Simulation summary

Compound	Symmetry	System	Functional	Remark	Workfunction [eV]	experiment
Cu₃AgPd₂	-	(101) film, about 8 Å thick ({310} on the underlying cubic axes), with Ni for the outermost Cu	HSE06 hybrid DFT	-	4.3	-
LaIr2Al2	-	(100) film, about 8 Å thick (on the ordered crystal's own axes), with In for the outermost Al	DFT (PBEsol)	-	3.9	-
Cr3Si4	I4/mmm	(110) surface, 8.5 Å film	mBEEF	-	4.5	-
AlPdMg₂	P6₃/mmc, hexagonal	(112̄0) slab, 10.9 Å film	r2SCAN meta-GGA	-	4.2	-
CoIrMo₂	P4/mmm, tetragonal	(110) slab, 7.6 Å film	HSE06 hybrid DFT	-	4.6	-
VNbLi₂Se₄	P6̄m2, hexagonal	(112̄0) slab, 6.8 Å film	r2SCAN meta-GGA	-	4.5	-
Ta4ZnGaC2	P-6m2	(11-20) surface, 6.2 Å film	r²SCAN+SOC	-	3.7	-
gadolinium monosilicide	Pnma, orthorhombic	(010) slab, 5.8 Å film	r2SCAN meta-GGA	-	3.4	-
SnNiRhLaAs	P4/nmm, tetragonal	(100) slab, 6.4 Å film	HSE06 hybrid DFT	doubtful: the cell's symmetry or starting geometry may have kept it from a lower structure	3.9	-
Fe2CoB2	P4/mbm	(101) surface, 6.3 Å film	r2SCAN meta-GGA	doubtful	4.4	-
ZnCu₅Au₄	-	(100) film, about 13 Å thick (on the ordered crystal's own axes), with Hg for the outermost Au	WC	-	4.0	-
Rh3Cu7	C2/m	(110) surface, 14.1 Å film	r²SCAN+SOC	-	4.7	-
ditin trisulfide	-	Sb_S defect (2-fold site) in a sheet, 1 in 18	HSE06 hybrid DFT	doubtful	5.0	-
Pt₂LaSrP₂	P3̄m1, trigonal	(112̄0) slab, 6.2 Å film	r²SCAN+SOC	-	3.6	-
Mo₄W₂Ta	Cm, monoclinic	(010) slab, 6.3 Å film	HSE12s	-	4.0	-
AlCrTaC	P6₃mc, hexagonal	(101̄0) slab, 5.1 Å film	r2SCAN meta-GGA	-	4.5	-
Ni₄PdSc₅	P4/mmm, tetragonal	(110) slab, 6.7 Å film	HSE06 hybrid DFT	-	3.6	-
BiSrBaF₂	I4mm, tetragonal	(100) slab, 8.2 Å film	r2SCAN meta-GGA	-	2.7	-
Co₃Cr	-	(0001) film, about 8 Å thick, with Fe for the outermost Co	r2SCAN meta-GGA	doubtful: the cells may be in different spin or electronic states, so their differences needn't come from the stated change	5.1	-
bcc elemental sodium	-	(111) slab, 4.8 Å film	HSE06 hybrid DFT	doubtful: the k-mesh, or the interpolation on it, may be too coarse	2.7	Na (Im-3m): work function = 2.75 eV
TaHfVC₃	I4mm, tetragonal	(110) slab, 4.4 Å film	r²SCAN+D3(BJ)	-	3.3	-
Al₂CuNi	Fm3̄m, cubic	(110) slab, 4.1 Å film	DFT-LDA	-	4.9	-
Ni₂PtMo	I4/mmm, tetragonal	(100) slab, 5.6 Å film	mBEEF	-	4.8	-
Ir₈Fe₃	-	(100) film, about 8 Å thick ({510} on the underlying cubic axes), with Co for the outermost Ir	DFT (PBEsol)	-	5.0	-